Simulation summary

Q: What does PBEsol give for InGaPAs (space group Pmm2) (remark: without LO-TO splitting)?
A: The highest zone-center phonon frequency is 319 cm-1.

Q: What does PBEsol give for ZrN (space group P6_3/mmc, hexagonal) (-0.5% [0001] uniaxial strain) (remark: without LO-TO splitting)?
A: The highest zone-center phonon frequency is 651 cm-1.

Task: estimate the PW91 result for a two-dimensional crystal of ReTe2 (remark: without LO-TO splitting).
Answer: highest zone-center phonon frequency 219 cm-1

Task: estimate the PBEsol result for 2H-ScCuO2 (space group P6_3/mmc, hexagonal) (+2.4% biaxial strain in (10-10), no Poisson relaxation) (remark: without LO-TO splitting).
Answer: highest zone-center phonon frequency 677 cm-1

Q: What does LDA give for A15 V3Si (remark: without LO-TO splitting)?
A: The highest zone-center phonon frequency is 364 cm-1.

Q: What does MACE-MPA-0 (machine-learned potential) give for NbZr2TiO8 (space group P-4m2, tetragonal) (remark: without LO-TO splitting)?
A: The highest zone-center phonon frequency is 633 cm-1.

Q: What does optB88-vdW give for WSSe (space group P-3m1, trigonal) (+2.4% [1-100] uniaxial strain) (remark: without LO-TO splitting)?
A: The highest zone-center phonon frequency is 402 cm-1.
Measurements on WSSe (Janus 2H-type monolayer, P3m1) find a highest zone-centre phonon of 423 cm⁻¹ (monolayer, 10 K, Raman).

Q: What does r2SCAN give for a two-dimensional crystal of GeSe2 (remark: without LO-TO splitting)?
A: The highest zone-center phonon frequency is 312 cm-1.

Q: What does PET-MAD-S 1.6 (machine-learned potential) give for SnGeC14 (space group Imm2, orthorhombic) (remark: without LO-TO splitting)?
A: The highest zone-center phonon frequency is 1195 cm-1.

Task: estimate the PET-OMAD-S (machine-learned potential) result for GaBSb2 (space group P-4m2, tetragonal) (remark: without LO-TO splitting).
Answer: highest zone-center phonon frequency 514 cm-1

Task: estimate the PBE result for Hg2ZnTe3 (space group C2, monoclinic) (remark: without LO-TO splitting).
Answer: highest zone-center phonon frequency 183 cm-1

Q: What does PET-OMat-S (machine-learned potential) give for AlSbO2Se2 (space group Cmmm, orthorhombic) (remark: without LO-TO splitting)?
A: The highest zone-center phonon frequency is 749 cm-1.

Task: estimate the r2SCAN result for WNi2Al (space group Fm-3m) (remark: without LO-TO splitting).
Answer: highest zone-center phonon frequency 313 cm-1

Q: What does MACE-MPA-0 (machine-learned potential) give for Mn3Cu3CdAl5 (space group P4mm, tetragonal) (remark: without LO-TO splitting)?
A: The highest zone-center phonon frequency is 301 cm-1.

Q: What does LDA give for Cd3ZnS4 (space group P-43m, cubic) (at 4.5 GPa) (remark: without LO-TO splitting)?
A: The highest zone-center phonon frequency is 336 cm-1.

Q: What does PET-OMat-S (machine-learned potential) give for Ti6GaAlC2 (space group P4/mmm, tetragonal) (remark: without LO-TO splitting)?
A: The highest zone-center phonon frequency is 702 cm-1.